Relaxed structures from a DFT study of Rh on Si's site in ZrSiO4 (I41/amd)

They can include metastable forms and reference structures, such as a clean host or a free molecule. Learned potentials proposed many of the starting structures, and made any amorphous part.

A periodic cell (O64RhSi15Zr16, charge +1, net moment 2 μB), relaxed in HSE06:
96
Lattice="6.6226 -6.6226 5.988 6.6226 6.6226 5.988 -6.6226 -6.6226 5.988" pbc="T T T"
O -1.206 -1.609 2.654
O 1.207 -1.608 2.654
Si 0 -1.638 3.745
Zr 3.389 1.655 3.772
O 3.309 -2.864 4.16
O 3.321 -0.43 4.17
O 0 -2.869 4.804
O 0 -0.439 4.844
Zr 0 -4.968 5.24
Si 3.315 -1.653 5.24
O -4.53 -4.968 5.637
O 4.53 -4.968 5.637
O -2.099 -4.967 5.675
O 2.099 -4.967 5.675
O 2.119 1.656 5.713
O 4.553 1.655 5.673
O 2.104 -1.659 6.32
O 4.538 -1.647 6.309
Si -3.33 -4.968 6.735
Si 3.33 -4.968 6.735
Zr 0 -1.674 6.726
Zr 6.623 -1.578 6.708
Zr 6.623 4.891 6.709
Si 3.341 1.655 6.764
O 6.622 -6.203 6.938
O 6.621 -3.728 6.935
O 0 -6.18 7.142
O 0.001 -3.755 7.142
O 6.623 0.45 7.169
O 6.623 2.862 7.17
O -3.358 -6.174 7.825
O 3.359 -6.174 7.825
O -3.36 -3.761 7.826
O 3.36 -3.761 7.826
O 3.35 0.436 7.832
O 3.35 2.874 7.832
Zr -3.313 -8.277 8.234
Zr 3.314 -8.277 8.234
Si 0 -4.968 8.212
Rh 6.624 -4.964 8.234
Zr 3.314 -1.658 8.234
Si 6.623 1.656 8.255
O -1.219 -8.241 8.635
O 1.219 -8.24 8.636
O -1.218 -1.694 8.636
O 1.219 -1.694 8.636
O 5.416 -1.704 8.642
O 7.83 -1.704 8.642
O -1.205 -4.967 9.298
O 1.206 -4.967 9.298
O 5.41 1.655 9.326
O 7.835 1.655 9.326
O 5.386 -4.972 9.531
O 7.861 -4.974 9.532
Si 0 -8.249 9.703
Si 0 -1.684 9.704
Si 6.623 -1.675 9.732
Zr 3.329 1.655 9.742
Zr 9.917 1.655 9.742
Zr 3.235 -4.968 9.759
O 3.314 -9.487 10.148
O 3.314 -0.448 10.148
O 9.932 -0.448 10.148
O 3.303 -7.053 10.158
O 3.303 -2.882 10.158
O 9.943 -2.882 10.158
O 0 -9.472 10.754
O 0 -7.038 10.794
O 0 -2.896 10.795
O 6.623 -2.876 10.829
O 0 -0.462 10.756
O 6.623 -0.444 10.792
Zr 0 -11.589 11.097
Si 3.308 -8.275 11.228
Zr 0 -4.967 11.228
Si 3.308 -1.66 11.228
Si 9.938 -1.66 11.228
Zr 6.623 -4.969 11.358
O 2.071 -4.967 11.661
O 4.505 -4.967 11.701
O 2.085 -8.27 12.297
O 4.519 -8.282 12.308
O 2.086 -1.664 12.298
O 4.519 -1.654 12.307
O 8.726 -1.654 12.307
O 11.161 -1.665 12.298
Zr 6.623 -1.639 12.713
Si 3.283 -4.968 12.752
O 6.623 -6.193 13.17
O 6.623 -3.742 13.169
O 3.274 -6.186 13.82
O 3.273 -3.749 13.82
Zr 3.309 -8.281 14.222
Si 6.623 -4.967 14.222
O 5.397 -4.967 15.274
O 7.849 -4.967 15.274

A periodic cell (O64RhSi15Zr16, charge -3, net moment 2 μB), relaxed in HSE06 with forces of up to 0.13 eV/Å left:
96
Lattice="6.6226 -6.6226 5.988 6.6226 6.6226 5.988 -6.6226 -6.6226 5.988" pbc="T T T"
O -1.249 -1.651 2.689
O 1.203 -1.634 2.665
Si -0.013 -1.653 3.732
Zr 3.164 1.658 3.767
O 3.3 -2.869 4.164
O 3.301 -0.449 4.178
O 0.002 -2.887 4.796
O 0.016 -0.484 4.851
Zr 0.013 -4.97 5.239
Si 3.31 -1.663 5.244
O -4.41 -5.214 5.554
O -2.052 -4.965 5.684
O 2.097 -4.967 5.677
O 4.513 -4.959 5.653
O 4.523 1.654 5.686
O 2.085 1.654 5.759
O 2.092 -1.672 6.314
O 4.507 -1.671 6.334
Si -3.311 -4.993 6.727
Zr 6.648 -1.766 6.685
Zr 0.003 -1.656 6.728
Zr 6.607 5.091 6.693
Si 3.322 -4.985 6.753
Si 3.326 1.654 6.769
O 6.61 -6.236 6.967
O 0.005 -6.183 7.148
O 0.005 -3.757 7.151
O 6.629 0.436 7.159
O 6.612 2.879 7.167
O -3.335 -6.187 7.823
O 3.279 -6.218 7.797
O 3.305 -3.763 7.82
O -3.316 -3.74 7.759
O 3.332 0.426 7.83
O 3.341 2.873 7.843
Rh 6.223 -4.372 8.056
Zr -3.349 -8.261 8.231
Zr 3.296 -8.28 8.239
Si -0.026 -4.971 8.241
Zr 3.319 -1.683 8.227
Si 6.63 1.654 8.222
O 1.184 -8.282 8.645
O -1.258 -8.192 8.588
O -1.225 -1.692 8.623
O 1.221 -1.708 8.626
O 5.403 -1.66 8.66
O 7.859 -1.648 8.68
O -1.247 -4.967 9.296
O 1.188 -4.978 9.311
O 5.417 1.644 9.316
O 7.838 1.654 9.321
O 7.865 -4.924 9.482
O 5.23 -5.111 9.596
Si -0.067 -8.244 9.688
Si -0.003 -1.701 9.693
Si 6.626 -1.663 9.724
Zr 3.325 1.62 9.73
Zr 3.309 -4.995 9.823
Zr 9.955 1.656 9.757
O 3.288 -7.104 10.127
O 9.932 -2.865 10.145
O 3.354 -0.486 10.107
O 3.262 -9.526 10.203
O 3.287 -2.889 10.165
O 9.931 -0.441 10.174
O -0.225 -9.482 10.676
O 0.015 -0.46 10.698
O -0.016 -7.05 10.777
O -0.015 -2.896 10.779
O 6.584 -2.846 10.831
O 6.625 -0.436 10.796
Si 3.312 -8.276 11.235
Zr -0.038 -4.97 11.237
Zr 6.606 -4.987 11.162
Si 3.303 -1.666 11.218
Si 9.921 -1.665 11.23
Zr 0.07 -11.595 11.292
O 2.061 -4.981 11.69
O 4.496 -4.984 11.792
O 4.545 -8.289 12.285
O 2.139 -8.094 12.317
O 2.095 -1.654 12.291
O 8.7 -1.678 12.299
O 11.125 -1.671 12.308
O 4.512 -1.649 12.29
O 0.78 -10.202 12.66
Zr 6.603 -1.667 12.714
Si 3.256 -4.971 12.789
O 6.637 -6.209 13.169
O 6.598 -3.733 13.166
O 3.248 -3.734 13.836
O 3.274 -6.178 13.871
Zr 3.297 -8.286 14.216
Si 6.615 -4.969 14.22
O 5.378 -4.992 15.264
O 7.856 -4.942 15.27

A periodic cell (O64RhSi15Zr16, charge +2, net moment 3 μB), relaxed in HSE06 with forces of up to 0.34 eV/Å left:
96
Lattice="6.6226 -6.6226 5.988 6.6226 6.6226 5.988 -6.6226 -6.6226 5.988" pbc="T T T"
O -1.203 -1.604 2.675
O 1.205 -1.604 2.675
O 1.257 1.186 3.476
Si 0.001 -1.684 3.766
Zr 3.406 1.65 3.767
O 3.292 -2.868 4.161
O 3.323 -0.432 4.179
O 0 -2.934 4.798
O -0.001 -0.536 4.929
Zr 0.001 -4.99 5.231
Si 3.303 -1.659 5.245
O -4.544 -4.962 5.659
O -2.096 -4.964 5.68
O 2.096 -4.965 5.68
O 4.545 -4.964 5.659
O 2.1 1.674 5.68
O 4.538 1.678 5.671
O 2.098 -1.682 6.34
O 4.531 -1.633 6.297
Si -3.329 -4.972 6.742
Si 3.329 -4.972 6.742
Zr 6.622 -1.476 6.68
Zr 0.001 -1.699 6.78
Si 3.319 1.669 6.754
Zr 6.623 4.969 6.756
O 6.614 -3.595 7.034
O 6.626 -6.036 7.106
O 0 -3.755 7.141
O 6.623 0.537 7.125
O 0 -6.164 7.161
O 6.623 2.93 7.206
O -3.287 -6.187 7.82
O 3.288 -6.187 7.82
O -3.413 -3.776 7.849
O 3.411 -3.775 7.847
O 3.302 0.45 7.823
O 3.347 2.878 7.831
Zr -3.32 -8.28 8.246
Zr 3.321 -8.279 8.243
Si 0 -4.942 8.229
Zr 3.316 -1.643 8.229
Si 6.623 1.693 8.259
Rh 6.625 -4.738 8.402
O 5.403 -1.555 8.574
O 7.843 -1.556 8.573
O -1.215 -8.227 8.664
O 1.216 -8.226 8.665
O -1.215 -1.659 8.676
O 1.216 -1.659 8.676
O -1.203 -4.925 9.311
O 1.204 -4.925 9.312
O 5.416 1.615 9.338
O 7.829 1.615 9.338
O 5.368 -5.434 9.462
Si 6.623 -1.741 9.617
Si 0.001 -8.214 9.737
Zr 3.32 1.656 9.741
Zr 9.925 1.655 9.743
Zr 3.218 -4.972 9.752
Si 0 -1.618 9.751
O 3.332 -9.489 10.149
O 6.624 -3.313 10.1
O 3.302 -7.055 10.167
O 3.341 -2.876 10.153
O 9.906 -2.877 10.153
O 3.32 -0.439 10.163
O 9.925 -0.44 10.162
O 0.001 -9.428 10.789
O 0 -6.977 10.786
O 0.001 -2.829 10.842
O 0.001 -0.396 10.823
O 6.623 -0.709 10.862
Zr -0.001 -11.525 11.14
Si 3.321 -8.281 11.233
Zr 0 -4.892 11.247
Si 3.328 -1.66 11.237
Si 9.919 -1.66 11.237
Zr 6.623 -5.121 11.345
O 2.086 -4.944 11.658
O 4.524 -4.949 11.667
O 2.092 -8.256 12.285
O 4.525 -8.306 12.329
O 4.55 -1.71 12.312
O 8.696 -1.711 12.312
O 2.102 -1.637 12.314
O 11.145 -1.637 12.313
Si 3.305 -4.954 12.741
Zr 6.624 -1.59 12.824
O 6.623 -3.727 13.071
O 6.623 -6.174 13.201
O 3.321 -6.172 13.81
O 3.277 -3.745 13.819
Zr 3.308 -8.265 14.219
Si 6.623 -4.905 14.213
O 5.406 -4.893 15.279
O 7.839 -4.892 15.28

A periodic cell (O64RhSi15Zr16, charge +2, net moment 1 μB), relaxed in HSE06 with forces of up to 0.22 eV/Å left:
96
Lattice="6.6226 -6.6226 5.988 6.6226 6.6226 5.988 -6.6226 -6.6226 5.988" pbc="T T T"
O -1.207 -1.614 2.669
O 1.207 -1.614 2.668
O 1.357 1.284 3.365
Si 0 -1.671 3.755
Zr 3.429 1.652 3.77
O 3.294 -2.87 4.166
O 3.324 -0.433 4.177
O 0 -2.903 4.808
O 0 -0.484 4.88
Zr 0.001 -4.971 5.227
Si 3.303 -1.657 5.246
O -4.541 -4.982 5.675
O -2.089 -4.956 5.664
O 2.089 -4.956 5.665
O 4.542 -4.983 5.676
O 2.094 1.657 5.684
O 4.538 1.675 5.678
O 2.09 -1.665 6.333
O 4.528 -1.64 6.304
Si -3.308 -4.978 6.742
Si 3.309 -4.978 6.742
Zr 6.623 -1.495 6.696
Zr 0.001 -1.687 6.774
Si 3.314 1.663 6.758
Zr 6.622 4.953 6.756
O 6.622 -3.645 7.035
O 6.624 -6.03 7.139
O 0 -3.744 7.143
O 6.623 0.524 7.134
O 0 -6.156 7.155
O 6.623 2.919 7.2
O -3.231 -6.198 7.807
O 3.232 -6.199 7.807
O -3.37 -3.773 7.838
O 3.37 -3.772 7.838
O 3.305 0.446 7.829
O 3.34 2.875 7.833
Zr -3.314 -8.279 8.248
Zr 3.314 -8.279 8.245
Si 0.001 -4.936 8.225
Zr 3.31 -1.646 8.23
Si 6.623 1.688 8.259
Rh 6.622 -4.722 8.45
O 5.402 -1.58 8.579
O 7.844 -1.581 8.579
O -1.21 -8.238 8.674
O 1.211 -8.238 8.674
O -1.212 -1.652 8.676
O 1.213 -1.652 8.677
O -1.193 -4.923 9.317
O 1.194 -4.923 9.317
O 5.418 1.621 9.338
O 7.828 1.621 9.338
O 5.266 -5.339 9.353
Si 6.623 -1.749 9.622
Zr 3.318 1.655 9.742
Zr 9.928 1.655 9.745
Si 0 -8.226 9.751
Zr 3.195 -4.97 9.756
Si 0 -1.62 9.755
O 6.623 -3.327 10.103
O 3.329 -9.492 10.154
O 3.3 -7.056 10.165
O 3.331 -2.877 10.155
O 9.915 -2.877 10.155
O 3.327 -0.442 10.165
O 9.919 -0.441 10.165
O 0.001 -9.436 10.813
O 0.001 -6.987 10.797
O 0 -2.835 10.841
O 0.001 -0.403 10.834
O 6.623 -0.72 10.864
Zr 0 -11.534 11.154
Si 3.32 -8.279 11.234
Zr 0 -4.901 11.25
Si 3.329 -1.661 11.24
Si 9.917 -1.661 11.239
Zr 6.623 -5.093 11.349
O 4.529 -4.966 11.672
O 2.086 -4.948 11.665
O 2.096 -8.262 12.293
O 4.533 -8.288 12.322
O 4.554 -1.722 12.313
O 8.692 -1.722 12.312
O 2.103 -1.634 12.317
O 11.143 -1.633 12.316
Si 3.309 -4.96 12.745
Zr 6.624 -1.585 12.833
O 6.623 -3.73 13.071
O 6.623 -6.17 13.195
O 3.318 -6.176 13.817
O 3.283 -3.749 13.821
Zr 3.314 -8.269 14.22
Si 6.623 -4.905 14.217
O 5.409 -4.897 15.285
O 7.837 -4.897 15.285

A periodic cell (O64RhSi15Zr16, charge +3), relaxed in DD-RSH-CAM with forces of up to 0.23 eV/Å left:
96
Lattice="6.6226 -6.6226 5.988 6.6226 6.6226 5.988 -6.6226 -6.6226 5.988" pbc="T T T"
O -1.195 -1.577 2.665
O 1.195 -1.576 2.665
O 1.391 1.332 3.251
Si 0 -1.641 3.756
Zr 3.488 1.667 3.766
O 3.291 -2.849 4.165
O 3.311 -0.421 4.174
O 0 -2.866 4.808
O 0 -0.441 4.86
Zr 0 -4.93 5.22
Si 3.299 -1.641 5.244
O -4.541 -4.972 5.69
O -2.096 -4.95 5.657
O 4.542 -4.974 5.69
O 2.097 -4.95 5.657
O 2.094 1.659 5.673
O 4.534 1.678 5.681
O 2.091 -1.647 6.329
O 4.517 -1.631 6.304
Si -3.301 -4.969 6.74
Si 3.301 -4.969 6.74
Zr 6.623 -1.49 6.709
Zr 6.623 4.91 6.741
Zr 0 -1.679 6.788
Si 3.308 1.667 6.754
O 0.001 -6.138 7.138
O 6.625 -6.045 7.131
O 0.001 -3.741 7.141
O 6.621 -3.704 7.095
O 6.623 0.517 7.148
O 6.623 2.898 7.205
O -3.234 -6.183 7.807
O 3.232 -6.183 7.807
O -3.34 -3.773 7.838
O 3.341 -3.773 7.838
O 3.305 0.459 7.827
O 3.333 2.869 7.831
Zr -3.306 -8.28 8.242
Zr 3.306 -8.28 8.242
Si 0.001 -4.933 8.211
Zr 3.306 -1.636 8.232
Si 6.623 1.677 8.267
Rh 6.624 -4.835 8.424
O 5.411 -1.633 8.573
O 7.835 -1.636 8.573
O -1.203 -8.233 8.691
O 1.204 -8.233 8.691
O -1.205 -1.657 8.676
O 1.206 -1.657 8.677
O 5.233 -5.293 9.236
O -1.174 -4.931 9.314
O 1.175 -4.931 9.314
O 5.426 1.628 9.344
O 7.82 1.628 9.344
Si 6.623 -1.825 9.615
Zr 3.326 1.657 9.742
Zr 9.921 1.657 9.743
Si 0 -8.233 9.77
Zr 3.136 -4.956 9.754
Si 0 -1.628 9.753
O 6.622 -3.419 10.061
O 3.333 -9.472 10.153
O 3.312 -7.043 10.162
O 3.329 -2.871 10.162
O 9.918 -2.872 10.162
O 3.33 -0.447 10.167
O 9.916 -0.447 10.166
O 0 -9.434 10.844
O 0 -6.998 10.812
O 0 -2.843 10.835
O 0 -0.42 10.837
O 6.623 -0.824 10.864
Zr 0 -11.547 11.123
Si 3.324 -8.264 11.232
Si 3.33 -1.658 11.243
Si 9.916 -1.658 11.243
Zr 0 -4.915 11.262
Zr 6.623 -5.088 11.435
O 4.529 -4.963 11.66
O 2.089 -4.945 11.669
O 2.106 -8.253 12.292
O 4.532 -8.27 12.317
O 4.541 -1.713 12.328
O 8.705 -1.713 12.328
O 2.107 -1.639 12.317
O 11.139 -1.639 12.316
Si 3.315 -4.956 12.741
Zr 6.623 -1.567 12.848
O 6.623 -3.733 13.102
O 6.623 -6.159 13.223
O 3.319 -6.163 13.815
O 3.29 -3.754 13.819
Zr 3.318 -8.259 14.22
Si 6.623 -4.902 14.241
O 5.415 -4.894 15.301
O 7.831 -4.895 15.301

A periodic cell (O64RhSi15Zr16, charge +3), relaxed in DD-RSH-CAM with forces of up to 0.15 eV/Å left:
96
Lattice="6.6226 -6.6226 5.988 6.6226 6.6226 5.988 -6.6226 -6.6226 5.988" pbc="T T T"
O -1.199 -1.636 2.656
O 1.193 -1.582 2.667
O 1.4 1.286 3.315
Si -0.009 -1.661 3.749
Zr 3.53 1.664 3.773
O 3.296 -2.851 4.166
O 3.32 -0.422 4.176
O -0.001 -2.883 4.809
O -0.009 -0.473 4.869
Zr -0.005 -4.935 5.226
Si 3.301 -1.642 5.245
O -4.578 -4.981 5.715
O -2.118 -4.961 5.667
O 2.105 -4.95 5.662
O 4.548 -4.995 5.69
O 2.078 1.663 5.651
O 4.536 1.679 5.681
O 2.093 -1.656 6.328
O 4.518 -1.625 6.303
Si -3.324 -4.966 6.746
Si 3.313 -4.975 6.746
Zr 6.623 -1.483 6.687
Si 3.291 1.667 6.739
Zr 6.619 4.883 6.738
Zr 0.003 -1.691 6.781
O 0.014 -6.14 7.14
O 6.622 -6.042 7.133
O 0.014 -3.749 7.14
O 6.548 -3.645 7.067
O 6.624 0.517 7.144
O 6.632 2.885 7.199
O -3.282 -6.171 7.83
O 3.244 -6.186 7.811
O -3.355 -3.772 7.846
O 3.364 -3.776 7.839
O 3.291 0.461 7.816
O 3.32 2.866 7.821
Zr -3.318 -8.284 8.247
Zr 3.318 -8.279 8.243
Si 0.04 -4.937 8.215
Zr 3.305 -1.637 8.227
Si 6.618 1.669 8.268
Rh 6.672 -4.649 8.477
O 5.411 -1.599 8.579
O 7.836 -1.606 8.566
O -1.208 -8.223 8.682
O 1.204 -8.234 8.681
O -1.203 -1.664 8.673
O 1.206 -1.661 8.673
O 5.318 -5.338 9.312
O -1.144 -4.936 9.31
O 1.215 -4.933 9.312
O 5.418 1.626 9.342
O 7.811 1.623 9.35
Si 6.628 -1.77 9.609
Zr 3.207 -4.966 9.75
Zr 3.316 1.656 9.73
Zr 9.913 1.654 9.747
Si -0.001 -8.225 9.754
Si 0.002 -1.628 9.752
O 6.66 -3.371 10.061
O 3.322 -9.486 10.155
O 3.32 -7.057 10.161
O 3.343 -2.869 10.163
O 9.922 -2.876 10.16
O 9.914 -0.451 10.163
O 3.32 -0.443 10.164
O -0.006 -9.431 10.818
O 0.002 -6.994 10.8
O 0.001 -2.849 10.831
O -0.003 -0.42 10.83
O 6.623 -0.795 10.872
Zr -0.016 -11.532 11.111
Si 3.323 -8.274 11.23
Si 3.326 -1.654 11.241
Si 9.917 -1.661 11.24
Zr 0.027 -4.923 11.258
Zr 6.567 -5.119 11.422
O 4.515 -4.965 11.684
O 2.093 -4.949 11.663
O 2.105 -8.257 12.288
O 4.529 -8.283 12.32
O 4.534 -1.699 12.33
O 8.705 -1.712 12.321
O 2.101 -1.639 12.315
O 11.143 -1.639 12.31
Si 3.295 -4.958 12.753
Zr 6.626 -1.569 12.852
O 6.609 -3.735 13.087
O 6.61 -6.163 13.216
O 3.306 -6.165 13.822
O 3.273 -3.752 13.824
Zr 3.321 -8.258 14.215
Si 6.616 -4.9 14.23
O 5.406 -4.892 15.289
O 7.822 -4.893 15.292

A periodic cell (O64RhSi15Zr16, charge +2, net moment 1 μB), relaxed in DD-RSH-CAM with forces of up to 0.14 eV/Å left:
96
Lattice="6.6226 -6.6226 5.988 6.6226 6.6226 5.988 -6.6226 -6.6226 5.988" pbc="T T T"
O -1.196 -1.631 2.661
O 1.197 -1.631 2.662
O 1.339 1.33 3.391
Si 0 -1.671 3.75
Zr 3.414 1.651 3.774
O 3.299 -2.866 4.168
O 3.317 -0.445 4.172
O 0.001 -2.896 4.808
O 0 -0.495 4.875
Zr 0 -4.956 5.233
Si 3.302 -1.657 5.244
O -4.552 -4.996 5.69
O -2.107 -4.955 5.664
O 2.108 -4.956 5.663
O 4.552 -4.996 5.69
O 2.104 1.649 5.697
O 4.532 1.67 5.677
O 2.098 -1.666 6.333
O 4.518 -1.634 6.3
Si -3.316 -4.979 6.746
Si 3.316 -4.979 6.746
Zr 6.624 -1.502 6.684
Zr 6.624 4.895 6.743
Zr 0 -1.684 6.778
Si 3.318 1.66 6.76
O 6.622 -3.632 7.029
O 0.001 -3.749 7.147
O 6.623 0.518 7.138
O 0.001 -6.144 7.152
O 6.624 -6.031 7.171
O 6.623 2.891 7.194
O -3.251 -6.193 7.809
O 3.25 -6.192 7.809
O -3.368 -3.777 7.836
O 3.368 -3.777 7.835
O 3.314 0.453 7.834
O 3.344 2.865 7.835
Zr -3.317 -8.278 8.243
Zr 3.318 -8.278 8.245
Si 0 -4.936 8.23
Zr 3.31 -1.645 8.233
Si 6.623 1.672 8.261
Rh 6.623 -4.617 8.488
O 5.408 -1.58 8.572
O 7.838 -1.582 8.572
O -1.203 -8.231 8.668
O 1.204 -8.231 8.668
O -1.206 -1.648 8.676
O 1.206 -1.648 8.676
O -1.191 -4.932 9.315
O 1.192 -4.932 9.315
O 5.427 1.623 9.341
O 7.82 1.623 9.341
O 5.283 -5.295 9.375
Si 6.622 -1.74 9.61
Si 0 -8.225 9.742
Zr 3.32 1.651 9.742
Zr 9.926 1.651 9.74
Zr 3.209 -4.971 9.763
Si 0 -1.618 9.754
O 6.621 -3.311 10.089
O 3.324 -9.489 10.156
O 3.307 -7.068 10.16
O 3.327 -2.87 10.157
O 9.919 -2.87 10.158
O 3.325 -0.449 10.168
O 9.921 -0.45 10.167
O 0 -9.432 10.797
O 0 -6.999 10.793
O 0 -2.838 10.831
O 0 -0.414 10.838
O 6.624 -0.734 10.858
Zr 0.001 -11.521 11.128
Si 3.321 -8.28 11.231
Zr 0.001 -4.917 11.24
Si 3.328 -1.662 11.24
Si 9.918 -1.662 11.24
Zr 6.623 -5.1 11.348
O 2.092 -4.952 11.666
O 4.52 -4.973 11.684
O 2.105 -8.257 12.288
O 4.526 -8.289 12.32
O 4.543 -1.714 12.313
O 8.703 -1.715 12.314
O 2.105 -1.641 12.314
O 11.14 -1.641 12.314
Si 3.306 -4.962 12.748
Zr 6.623 -1.575 12.832
O 6.623 -3.731 13.074
O 6.623 -6.162 13.19
O 3.309 -6.17 13.822
O 3.28 -3.758 13.823
Zr 3.313 -8.268 14.219
Si 6.623 -4.905 14.209
O 5.416 -4.899 15.28
O 7.831 -4.899 15.28

A periodic cell (O64RhSi15Zr16, charge +1), relaxed in DD-RSH-CAM:
96
Lattice="6.6226 -6.6226 5.988 6.6226 6.6226 5.988 -6.6226 -6.6226 5.988" pbc="T T T"
O -1.202 -1.627 2.66
O 1.202 -1.626 2.66
Si 0 -1.647 3.746
Zr 3.396 1.655 3.764
O 3.311 -2.859 4.163
O 3.327 -0.44 4.167
O 0.001 -2.864 4.811
O 0 -0.443 4.832
Zr 0 -4.968 5.24
Si 3.316 -1.651 5.24
O -4.525 -4.968 5.649
O 4.525 -4.967 5.649
O -2.104 -4.967 5.668
O 2.105 -4.967 5.668
O 2.12 1.655 5.691
O 4.542 1.656 5.673
O 2.109 -1.656 6.317
O 4.527 -1.641 6.313
Si -3.321 -4.968 6.734
Si 3.321 -4.968 6.734
Zr 0 -1.672 6.728
Zr 6.623 -1.571 6.716
Zr 6.623 4.883 6.716
Si 3.33 1.655 6.755
O 6.621 -6.227 6.988
O 6.623 -3.705 6.988
O 0 -6.174 7.147
O 0.001 -3.761 7.146
O 6.623 0.459 7.166
O 6.623 2.853 7.167
O -3.338 -6.17 7.819
O 3.34 -6.17 7.819
O -3.341 -3.766 7.82
O 3.341 -3.766 7.82
O 3.334 0.447 7.827
O 3.334 2.864 7.827
Zr -3.311 -8.279 8.235
Zr 3.311 -8.279 8.234
Si 0 -4.967 8.214
Rh 6.624 -4.966 8.234
Zr 3.312 -1.656 8.234
Si 6.623 1.656 8.253
O -1.208 -8.257 8.641
O 1.209 -8.257 8.641
O -1.208 -1.678 8.641
O 1.209 -1.678 8.641
O 5.421 -1.685 8.648
O 7.825 -1.684 8.648
O -1.196 -4.967 9.302
O 1.197 -4.967 9.301
O 5.417 1.655 9.321
O 7.829 1.655 9.321
O 5.362 -4.97 9.48
O 7.884 -4.972 9.48
Si 0 -8.261 9.712
Si 0 -1.674 9.713
Si 6.623 -1.666 9.734
Zr 3.327 1.655 9.74
Zr 9.919 1.655 9.74
Zr 3.227 -4.968 9.752
O 3.312 -9.482 10.151
O 3.297 -7.063 10.155
O 3.296 -2.872 10.155
O 9.949 -2.872 10.155
O 3.312 -0.453 10.151
O 9.935 -0.453 10.151
O 0 -9.47 10.777
O 0 -7.048 10.794
O 0.001 -2.886 10.795
O 6.623 -2.871 10.817
O 0 -0.464 10.777
O 6.623 -0.45 10.801
Zr 0 -11.59 11.117
Si 3.307 -8.274 11.228
Zr 0.001 -4.967 11.228
Si 3.307 -1.661 11.228
Si 9.939 -1.661 11.228
Zr 6.623 -4.968 11.339
O 2.082 -4.967 11.661
O 4.503 -4.968 11.679
O 2.096 -8.263 12.301
O 4.514 -8.279 12.305
O 2.096 -1.671 12.301
O 4.515 -1.657 12.305
O 8.731 -1.656 12.305
O 11.15 -1.671 12.301
Si 3.294 -4.968 12.743
Zr 6.623 -1.641 12.716
O 6.623 -6.178 13.159
O 6.623 -3.757 13.158
O 3.29 -6.176 13.815
O 3.289 -3.759 13.815
Zr 3.311 -8.279 14.222
Si 6.623 -4.967 14.222
O 5.412 -4.967 15.285
O 7.834 -4.967 15.285

A periodic cell (O64RhSi15Zr16, net moment 1 μB), relaxed in DD-RSH-CAM:
96
Lattice="6.6226 -6.6226 5.988 6.6226 6.6226 5.988 -6.6226 -6.6226 5.988" pbc="T T T"
O -1.202 -1.61 2.659
O 1.202 -1.61 2.659
Si 0 -1.642 3.743
Zr 3.342 1.655 3.787
O 3.306 -2.856 4.161
O 3.325 -0.441 4.171
O 0 -2.871 4.799
O 0 -0.468 4.856
Zr 0 -4.968 5.24
Si 3.315 -1.653 5.24
O -4.501 -4.968 5.626
O 4.501 -4.968 5.625
O -2.097 -4.967 5.681
O 2.097 -4.968 5.681
O 2.13 1.655 5.741
O 4.544 1.655 5.678
O 2.113 -1.661 6.319
O 4.526 -1.643 6.308
Si -3.325 -4.968 6.737
Si 3.326 -4.968 6.737
Zr 0 -1.672 6.721
Zr 6.623 -1.623 6.691
Zr 6.623 4.938 6.694
Si 3.349 1.655 6.775
O 6.621 -6.208 6.898
O 6.622 -3.721 6.894
O 0 -6.172 7.145
O 0 -3.763 7.145
O 6.623 0.45 7.168
O 6.623 2.863 7.169
O -3.356 -6.17 7.821
O 3.356 -6.17 7.821
O -3.358 -3.766 7.822
O 3.358 -3.766 7.822
O 3.356 0.442 7.841
O 3.356 2.868 7.841
Zr -3.318 -8.272 8.234
Zr 3.319 -8.272 8.234
Si 0.001 -4.968 8.222
Rh 6.625 -4.961 8.234
Zr 3.319 -1.663 8.234
Si 6.623 1.656 8.245
O -1.213 -8.234 8.626
O 1.213 -8.234 8.627
O -1.212 -1.7 8.628
O 1.213 -1.7 8.628
O 5.421 -1.702 8.646
O 7.825 -1.702 8.646
O -1.205 -4.967 9.299
O 1.206 -4.967 9.299
O 5.419 1.655 9.323
O 7.827 1.655 9.323
O 5.38 -4.974 9.571
O 7.867 -4.975 9.572
Si 0 -8.241 9.692
Si 0 -1.692 9.694
Si 6.623 -1.671 9.73
Zr 3.327 1.655 9.746
Zr 9.918 1.655 9.746
Zr 3.282 -4.968 9.775
O 3.317 -9.478 10.149
O 3.316 -0.457 10.149
O 9.929 -0.457 10.149
O 3.299 -7.064 10.159
O 3.299 -2.871 10.159
O 9.947 -2.871 10.159
O 0 -9.46 10.726
O 0 -0.474 10.728
O 0 -7.046 10.789
O 0 -2.888 10.791
O 6.623 -2.847 10.84
O 6.623 -0.443 10.787
Zr 0 -11.59 11.129
Si 3.308 -8.276 11.228
Zr 0.001 -4.966 11.228
Si 3.308 -1.66 11.228
Si 9.938 -1.66 11.228
Zr 6.623 -4.969 11.326
O 2.079 -4.967 11.665
O 4.493 -4.967 11.728
O 2.097 -8.266 12.296
O 4.511 -8.284 12.307
O 2.097 -1.668 12.297
O 4.511 -1.652 12.306
O 8.735 -1.652 12.306
O 11.149 -1.669 12.297
Zr 6.623 -1.641 12.709
Si 3.275 -4.968 12.763
O 6.623 -6.187 13.169
O 6.623 -3.748 13.168
O 3.267 -6.18 13.828
O 3.267 -3.755 13.829
Zr 3.304 -8.286 14.222
Si 6.623 -4.967 14.222
O 5.403 -4.967 15.275
O 7.843 -4.967 15.275
